Simulation summary

CuNpOP [P4/nmm], neutral copper on the phosphorus site (Cu_P), 32-atom cell by PBEsol → D(E) averaged from about 0.4 eV below to about 0.4 eV above E_F 1.305 states/eV per atom, spin polarization near E_F 91.32 %, total magnetic moment per cell 25.99 μ_B, maximum spin magnetic moment on a single atom 2.763 μ_B
AlCrGa₂O₆ [R3], tin-on-chromium substitution (Sn_Cr), 1 in 4 by HSE06 (remark: doubtful: the moment doesn't fit the electron count, so bands are partly filled on this k-mesh) → computed width of the largest electronic gap close to E_F 4.107 eV, computed energy separation between the highest filled and lowest empty states 0.000 eV, total magnetic moment per cell 9.75 μ_B, maximum spin magnetic moment on a single atom 3.097 μ_B
Ti2HfCN2 [P-3m1], Zr substituting for Hf, 25% Zr by TASK → D(E) averaged from about 0.4 eV below to about 0.4 eV above E_F 0.312 states/eV per atom
GaS [R3̄m], antimony-on-sulfur substitution (Sb_S), 1 in 26 by r2SCAN+D3(BJ) → ΔE_sub 2.77 eV
BeGaSiN3 [Cc] by r2SCAN → ΔE_f -1.14 eV/atom
HfPtNiZn [I-4m2] by PBEsol → bulk elastic modulus 186 GPa
In2Ga3P2Sb3 [Cm], (010) surface, 8.5 Å film by PBEsol → ionization potential (IP) 4.88 eV
IMgSbSe₂ [C2/m] by HSE06 → computed E_gap 1.93 eV
AsAuC₂Mn₄ [P6̄m2], rhenium-on-manganese substitution (Re_Mn) (site 1 of 2), 1 in 16 by r2SCAN → lattice constant a 3.010 angstrom, c-axis length 12.25 angstrom, average distance from the dopant site to its 3 nearest neighbors 2.035 angstrom, relative variation of the volume per atom 1.687 %
CoCu5Al [R3m], (11-20) surface, 5.1 Å film by PBEsol → magnetic moment 0.25 Bohr magnetons per atom
YSiTe3 [P-31m], sheet, 3 layers by HSE06+D3 → cleavage energy 0.19 J/m²
ullmannite (NiSSb), (001) face, 8.8 Å film by PBEsol → computed E_gap 0.00 eV [expt.: bulk NiSSb (P213): band gap = 0 eV (metallic, no gap)]
BiCa₂Pd₂ [P4/mbm] by r2SCAN → lattice constant a 7.846 angstrom, c-axis length 3.738 angstrom, crystal density 7.245 g cm⁻³, mean distance to the closest neighbouring atom 2.905 angstrom, shortest interatomic distance 2.796 angstrom
AgCu₃Hf₂In₄Mg₄Zr₂ [Cmm2] by PET-OMAD-S (machine-learned potential) → transverse elastic wave velocity in the polycrystal 1.884 km s⁻¹, θ_D from the mean sound velocity 237.3 K
MnCo3 [P-6m2] by HSE06 → magnetic moment 2.20 Bohr magnetons per atom [expt.: Co0.75Mn0.25 (alloy, Fm-3m): saturation moment per atom = 0.5 μB (magnetisation)]
Al₄Np [Imma] by PBEsol (remark: not the ground state) → atomic volume 18.2 Å³/atom
Mn₅Nb₄Ta(101) surface [P4/mmm], 5.9 Å film by r2SCAN+SOC (remark: doubtful: it includes the strain energy of another functional's geometry) → E_surf 3.43 J/m²
AgAl₄Cu₂Ir [P3m1], neutral iridium on the aluminum site (Ir_Al) (next to 6 Al, 4 Cu and 3 Ir), 32-atom cell, from the pure elements by r2SCAN → defect formation energy 1.39 eV
Hf2TaS4Se2 [C2/m], sheet, 4 layers by r2SCAN+D3(BJ) → work function 5.21 eV
Mg2IrZn2 [C2/c], (110) surface, 8.5 Å film by PBEsol → work function 3.73 eV
CuF₃K [Pm3̄m], chlorine-on-fluorine substitution (Cl_F), 4.17% Cl by PBEsol+DMFT → largest long-lived d-shell local moment in the paramagnetic state 0.962 μ_B, largest unscreened (instantaneous) d-shell local moment 0.983 μ_B
RhSi₃Y₂ [P6₃/mmc], zirconium-on-yttrium substitution (Zr_Y) (next to 12 Si), 1 in 8 by r2SCAN+SOC → ΔE_sub 0.60 eV
V2Mn3Al [P4/mmm], (101) surface, 8.2 Å film by PBEsol+DMFT → largest long-lived d-shell local moment in the paramagnetic state 3.650 μ_B, largest unscreened (instantaneous) d-shell local moment 3.768 μ_B
CsRbSb2S4 [C2] by PBEsol → ΔE_f -0.75 eV/atom
F₆MoNi [R3̄], neutral interstitial hydrogen (Hᵢ), 32-atom cell by PBEsol → total magnetic moment per cell 1 μ_B
Sc2Co3Au4 [Fmmm] by r2SCAN → ΔE_f -0.45 eV/atom
MgOSc₂Zr [P2/m], fluorine-on-oxygen substitution (F_O), 1 in 6 by rev-vdW-DF2 → D(E) averaged from about 0.4 eV below to about 0.4 eV above E_F 0.670 states/eV per atom
HgMg₂S₈Zn₅ [P3m1], neutral vacancy on the sulfur sublattice (V_S) (site 8 of 8), 64-atom cell, from the pure elements by r2SCAN+D4 → defect formation energy 4.39 eV
TiSnS4 [P2221], neutral Ti vacancy, 24-atom cell by PBEsol → computed width of the largest electronic gap close to E_F 0.556 eV, computed energy separation between the highest filled and lowest empty states 0.556 eV
CuTiZr(100) surface [P4/nmm], 6.1 Å film by HISS → D(E) averaged from about 0.2 eV below to about 0.2 eV above E_F 0.786 states/eV per atom
InGaAl3As3Sb2 [C222] by r2SCAN → ΔE_f -0.37 eV/atom
SeSi₃Te₃Y₈ [R3̄m], neutral vacancy on the tellurium sublattice (V_Te), 30-atom cell, from the pure elements by optPBE-vdW (remark: doubtful: it includes the strain energy of another functional's geometry) → defect formation energy 3.84 eV